Experimentally, unstrained BaSi2 (P-3m1) has a volume of 25.20 Å³/atom (diffraction). cubic barium silicide BaSi2 (P4332, no. 212) (uniaxial strain ∥ [001]: +1%) was studied in HSE, where its volume equals 25.4 Å³ per atom.